First-principles data

crystal	space group	case	method	remark	highest zone-center phonon [cm-1]	measured
Al2 Ca1 O6 Ti1	R-3	-	DFT (PBEsol)	without LO-TO splitting	665	-
Ag4 S7 Te1	P1	ε_biax = +3.6% in the (001) plane	DFT (r2SCAN)	without LO-TO splitting	432	-
Al5 P4 Sb1	R3m	-	DFT (PBEsol)	without LO-TO splitting	443	-
TaPO5	P4/nmm	at 5 GPa	DFT (r2SCAN)	without LO-TO splitting	1213	-
stibnite Sb2S3	Pnma	-1% uniaxial strain along [001]	HSE06+D3	without LO-TO splitting	360	-
Hf1 Ni6 Sb1	P4/mmm	-	PET-OMat-S (machine-learned potential)	without LO-TO splitting	237	-
Au1 Sn1	P6/mmm	at the lattice parameters of CuSn	MACE-MPA-0 (machine-learned potential)	without LO-TO splitting	247	-
Ag1 Al1 Se4 Si1	I-4	+2% uniaxial deformation along [001]	DFT (r2SCAN)	without LO-TO splitting	416	-
S1 Sb4 Se1	P-1	-	rVV10	without LO-TO splitting	281	-
Mo3 Nb2	R-3m	-	PET-OMAD-S (machine-learned potential)	without LO-TO splitting	237	-
BaMg5P4	P-3m1	+2.25% uniaxial strain along [1-100], other dimensions held	DFT (r2SCAN)	without LO-TO splitting	354	-
O5 Sc2 Sr2	C2/m	-	N12	without LO-TO splitting	613	-
NaSrZnBi	F-43m	-	DFT (PBEsol)	without LO-TO splitting	142	-
Ag1 Al2 As1 Se2	I-4m2	-	PET-OMAD-S (machine-learned potential)	without LO-TO splitting	387	-
S4 Se2 Sn3	C2/m	-	rVV10	without LO-TO splitting	294	-
B1 Br1 Cl1 I1	P2_1/m	pressurized to 2 GPa	r2SCAN+D3(BJ)	without LO-TO splitting	884	-
Cl2 H1 K3	P-3m1	at the lattice parameters of Rb3HCl2	GAM	without LO-TO splitting	508	-
spinel magnesium orthogermanate	-	+3.6% uniaxial deformation along [001]	DFT (PBEsol)	without LO-TO splitting	729	unstrained Mg2GeO4 (Fd-3m): highest zone-centre phonon 777 cm⁻¹ (powder, Raman)
In1 N5 Sc2 Y2	R3m	-	PET-OMat-S (machine-learned potential)	without LO-TO splitting	586	-
F6 In2 Mo1 Na1	Fm-3m	-	SevenNet-0 (machine-learned potential)	without LO-TO splitting	466	-
Fe2 Ga1 Mo1 N1	P4/mmm	-	DFT (PBEsol)	without LO-TO splitting	608	-
NbCo2Cu	Fm-3m	on the lattice of NbCo2Al	DFT (r2SCAN)	without LO-TO splitting	226	-
Al3 Ga1 O6	Pc	-	DFT (r2SCAN)	without LO-TO splitting	795	-
Cr1 V7	I4/mmm	ε_biax = +3% in the (001) plane	DFT (PBEsol)	without LO-TO splitting	287	-